Simulation summary

NiB$_4$ (space group R$\bar{3}$m)
functional: r2SCAN+rVV10
E$_{form}$: 0.0 eV atom⁻¹

HfBa$_2$O$_4$ (space group I4/mmm), start: r²SCAN
functional: G0W0@r2SCAN
smallest vertical quasi-particle gap at the G₀W₀ level with an r²SCAN reference: 5.54 eV
difference between the direct and fundamental band gaps (G0W0 from r2SCAN): 0.21 eV

Y(NO3)3 (space group P21/c)
functional: an optimally tuned hybrid (PBE-based, with a spin-orbit correction)
computed E$_g$,dir − E$_g$,fund (OT hybrid functional): 0.00 eV

Ge2SiS6 (space group Ibam)
functional: r2SCAN+rVV10
volume per atom: 23 Å³ per atom

alpha-CaZn$_2$P$_2$O$_8$
functional: r2SCAN+U, at the ground state's structure
estimated depth of the Ce³⁺ 5d level below the conduction band edge: 0.15 eV

AlSc$_2$(0001) slab (space group P6$_3$/mmc)
functional: r2SCAN meta-GGA
surface energy per unit area: 1.5 J/m²

NbHf$_4$C$_5$ (space group R$\bar{3}$m), dilute S solute
functional: r2SCAN meta-GGA
ΔH$_{sol}$(S on C site): -0.85 eV
solution energy of S on the C site at saturation: 0.96 eV
ΔV per S-for-C substitution: 9.1 Å³

GaIn$_2$P$_3$ (space group I$\bar{4}$m2)
functional: HSE06 hybrid DFT
computed band-gap energy: 1.6 eV

Mo$_7$W$_{24}$Sc (space group Fm$\bar{3}$m)
functional: r2SCAN meta-GGA
ρ: 16.71 g/cc
energy above the convex hull of competing phases: 10 meV per atom
cohesive energy: 7.33 eV atom⁻¹
electronic density of states at the Fermi level N(E$_F$): 0.36 per eV per atom

PdLaSb(10$\bar{1}$3) slab (space group P6$_3$/mmc)
functional: r2SCAN meta-GGA
surface energy per unit area: 1.0 J/m²

Ni16Sn15GeO48 (space group R3)
functional: HSE06 hybrid DFT
remark: the magnetic order is undecided
net magnetic moment μ: 0.0 μ_B/atom

ordered Hf$_{0.5}$Zr$_{0.5}$AgGa(10$\bar{1}$2) slab (space group P$\bar{6}$m2)
functional: r2SCAN meta-GGA
remark: on the Ag side of (10−12), with the saddle 0.54 eV below the gas
ΔE‡_diss from NH$_3$(g) (r²SCAN): 0.00 eV

Sc$_3$AsTe$_2$ (space group R$\bar{3}$m)
functional: r2SCAN+rVV10
shear modulus μ: 48 GPa
elastic modulus: 119 GPa

Ga$_2$CuAsSe$_2$ (space group I$\bar{4}$m2)
functional: r2SCAN meta-GGA
lowest energy change on exchanging the positions of two dissimilar atoms: 0.64 eV

HgAg$_2$SiSeS$_3$ (space group Cm)
functional: r2SCAN+rVV10
E$_{form}$: -0.4 eV atom⁻¹

HfBr(0001) slab (space group R$\bar{3}$m), sites: 1
functional: RPA, on RPBE's structures
ΔE_H* (RPA): 0.36 eV

Y2CdIn (space group Fm-3m)
functional: r2SCAN meta-GGA
bulk modulus: 63 GPa

tausonite (TiSrO$_3$), (110) slab
functional: r2SCAN meta-GGA
remark: may be polar
surface energy per unit area: 3.7 J/m²

NbGe$_2$(10$\bar{1}$1) slab (space group P6$_2$22)
functional: r2SCAN meta-GGA
non-dissociative H$_2$O adsorption energy with the r2SCAN functional: -0.25 eV

CdZrAs$_2$O$_8$(10$\bar{1}$) slab (space group C2/m), against: Si
functional: r2SCAN+rVV10
remark: about 1.4 eV less on a face of like energy
semilocal IP: 7.66 eV
semi-local DFT electron affinity (EA): 4.14 eV

CdPt$_5$As (space group P4/mmm)
functional: r2SCAN meta-GGA
shear modulus μ: 64 GPa
elastic modulus: 174 GPa

SrO$_2$ (space group C2/c)
functional: r2SCAN meta-GGA
ρ: 4.41 g/cc
cohesive energy: 4.57 eV atom⁻¹
experimental value: SrO2 (tetragonal, I4/mmm): density 4.78 g/cm³ (298 K)

Al$_2$CaO$_4$ (space group P6$_3$22)
functional: r2SCAN+rVV10
E$_{form}$: -3.2 eV atom⁻¹
experimental value: Al2CaO4 (P21/c): formation enthalpy -2320 kJ/mol (298 K, thermochemical tables)

Ir$_2$Y$_5$O$_{12}$ (space group C2/m)
functional: r2SCAN+rVV10
Wulff shape elongation: 1.14
equilibrium crystal shape (ECS) flatness: 1.18
fractional area of the dominant set of symmetry-equivalent faces on the Wulff polyhedron: 41 %
area-weighted mean surface energy from the Wulff construction: 1.446 J/m²
formation energy of a 5-nanometer particle: -2.765 eV atom⁻¹
ECS sphericity: 0.91